{"compound": "HfZrB4", "space_group": "P6/mmm", "system": "2 + 2 superlattice", "method": "DFT-r2SCAN", "ΔEf [eV per atom]": -1.1}
{"compound": "Ni2Pd2Au", "space_group": "Pmmn", "system": "2 + 2 superlattice", "method": "MACE-MPA-0 (machine-learned potential)", "Hill-averaged shear modulus GH [GPa]": 50.01, "E_Hill [GPa]": 135.5, "isotropic Poisson ratio (VRH)": 0.355, "speed of sound (longitudinal, polycrystalline) [km s⁻¹]": 4.263, "vt (polycrystal) [km s⁻¹]": 2.023, "θD^el [K]": 279.0}
{"compound": "MgAg2SnTe4", "space_group": "P-42m", "method": "DFT-r2SCAN", "computed energy band gap [eV]": 0.0}
{"compound": "L21 TiFe2Al", "method": "DFT-PBEsol", "magnetization M [μB/atom]": 0.2, "lab value": "TiFe2Al (phase not stated): saturation moment per atom = 0.0275 μB (4.2 K)"}
{"compound": "In4Bi", "space_group": "P-3m1", "method": "DFT-PBEsol", "remark": "doubtful: differences from other cells or methods may come from unequal k-meshes, smearings or other settings", "density of states within about 0.4 eV of the Fermi energy [states/eV per atom]": 0.454}
{"compound": "MoCrNi", "space_group": "Imma", "method": "DFT-r2SCAN", "density of states within about 0.4 eV of the Fermi energy [states/eV per atom]": 1.111}
{"compound": "NbNi3", "space_group": "P63/mmc", "method": "SevenNet-l3i5 (machine-learned potential)", "ΔEf [eV per atom]": -0.3, "lab value": "NbNi3 (Pmmn): formation enthalpy = -130 kJ/mol (give or take 0.049, by calorimetry)"}
{"compound": "W3Pb", "space_group": "Pm-3n", "method": "AM05", "atomic volume [Å³ per atom]": 17}
{"compound": "TaNbN2", "space_group": "Pbcm", "system": "2 + 2 superlattice", "method": "r2SCAN-L", "remark": "doubtful: it includes the strain energy of another functional's geometry", "ΔEf [eV per atom]": -1.2}
{"compound": "CsLaCdS3", "space_group": "Cmcm", "method": "DFT-HSE06", "computed energy band gap [eV]": 3.5}
{"compound": "Co2AlGaGe2", "space_group": "Pmc21", "system": "1 + 1 superlattice", "method": "PET-OMat-S (machine-learned potential)", "bulk modulus [GPa]": 113}
{"compound": "fluorite-type SnO2", "space_group": "Fm-3m", "method": "DFT-HSE06", "calculated density [g/cc]": 7.784, "mean nearest-neighbour distance [Å]": 2.186, "unit cell dimension a [Å]": 5.048, "average nearest-neighbor distance around Sn (CN = 8) [Å]": 2.186, "lab value": "SnO2 (cassiterite, P42/mnm): density = 6.95 g/cm³ (single crystal)"}